{"compound": "Mg3Zn2HgO6", "space_group": "C2", "system": "(100) surface, 14.7 Å film", "method": "DFT (PBE)", "E_vac − E_CBM [eV]": 4.7}
{"compound": "ordered WS1.5Se0.5", "space_group": "Cm, #8", "system": "nanosheet, 3L", "method": "r2SCAN+rVV10", "remark": "doubtful", "E_vac − E_CBM [eV]": 4.9}
{"compound": "HfOTe", "space_group": "P3m1", "system": "(11-20) surface, 5.3 Å film", "method": "DFT (r2SCAN)", "E_vac − E_CBM [eV]": 4.2}
{"compound": "rock-salt BaSe", "space_group": "Fm-3m", "system": "(001) surface, 13.3 Å film", "method": "r2SCAN+D3(BJ)", "E_vac − E_CBM [eV]": 2.1, "measured": "BaSe (cubic, Fm-3m): electron affinity 0.95 eV (298 K)"}
{"compound": "ordered Ga0.5Al0.5N(010) surface", "space_group": "Pmc2_1, #26", "system": "5.4 Å thick film", "method": "DFT (PBEsol)", "E_vac − E_CBM [eV]": 3.5}
{"compound": "antifluorite Na2Te(311) surface", "system": "8.7 Å thick film", "method": "DFT (PBEsol)", "E_vac − E_CBM [eV]": 2.5}
{"compound": "BeSnP2", "system": "(110) film, about 10 Å thick (on the ordered crystal's own axes), with As for the outermost P", "method": "DFT (r2SCAN)", "E_vac − E_CBM [eV]": 4.6}
{"compound": "ordered Cd0.5Zn0.5Te(11-20) surface", "space_group": "R3m, #160", "system": "4.4 Å thick film", "method": "PBEsol+D3(BJ)", "E_vac − E_CBM [eV]": 3.0}
{"compound": "WSSe", "space_group": "P3m1, #156", "system": "nanosheet, 3L", "method": "PBE+D3(BJ)", "remark": "doubtful", "E_vac − E_CBM [eV]": 5.2}
{"compound": "epsilon-InSe", "system": "nanosheet, 2L", "method": "HSE06@PBE", "E_vac − E_CBM [eV]": 4.4, "measured": "InSe (layered, R3m): electron affinity 4.45 eV (few layers)"}
{"compound": "ordered MoSe1.75S0.25", "space_group": "R3m, #160", "system": "nanosheet, 1-layer slab", "method": "DFT-LDA", "remark": "doubtful", "E_vac − E_CBM [eV]": 4.3}
{"compound": "Zr2N2ClBr", "system": "nanosheet", "method": "DFT (r2SCAN)", "remark": "doubtful", "E_vac − E_CBM [eV]": 4.9}
{"compound": "InAlPAs(11-20) surface", "space_group": "R3m, #160", "system": "6.2 Å thick film", "method": "PBEsol+D3", "E_vac − E_CBM [eV]": 4.7}
{"compound": "antifluorite Ca2Si(111) surface", "system": "8.3 Å thick film", "method": "DFT (PBEsol)", "E_vac − E_CBM [eV]": 2.1}
{"compound": "B3AlN4(11-20) surface", "space_group": "P3m1, #156", "system": "6.7 Å thick film", "method": "DFT-LDA", "E_vac − E_CBM [eV]": 3.4}
{"compound": "BaZnAsF(100) surface", "space_group": "P4/nmm, #129", "system": "6.3 Å thick film", "method": "PBE+D3(BJ)", "E_vac − E_CBM [eV]": 2.8}
{"compound": "fluorite-type SrCl2", "space_group": "Fm-3m", "system": "(111) surface, 8.0 Å film", "method": "DFT (PBE)", "E_vac − E_CBM [eV]": 2.2}
{"compound": "ordered In0.5Ga0.5N(11-20) surface", "space_group": "R3m, #160", "system": "5.1 Å thick film", "method": "vdW-DF-cx", "E_vac − E_CBM [eV]": 4.5}
{"compound": "cadmium chloride CdCl2", "system": "nanosheet", "method": "rev-vdW-DF2", "E_vac − E_CBM [eV]": 4.3}
{"compound": "tin platinum sulfide SnPtS4", "space_group": "C2/m, #12", "system": "nanosheet, 2L", "method": "DFT-LDA", "E_vac − E_CBM [eV]": 5.3}
{"compound": "Hg2GeO4", "space_group": "Fddd, #70", "system": "nanosheet, 1-layer slab", "method": "HSE06@PBE", "E_vac − E_CBM [eV]": 4.1}
{"compound": "Ga3Al2PAs4", "space_group": "R3m", "system": "(11-20) surface, 8.1 Å film", "method": "DFT (PBE)", "E_vac − E_CBM [eV]": 4.0}
{"compound": "strontium chromium nitride Sr3CrN3", "space_group": "P6_3/m, #176", "system": "(0001) surface plane, 5.3 Å thick film", "method": "DFT (PBE)", "remark": "doubtful", "E_vac − E_CBM [eV]": 1.9}
{"compound": "HfZrP2Cl2", "space_group": "Pm, #6", "system": "nanosheet, 1-layer slab", "method": "DFT (PBE)", "remark": "doubtful", "E_vac − E_CBM [eV]": 4.7}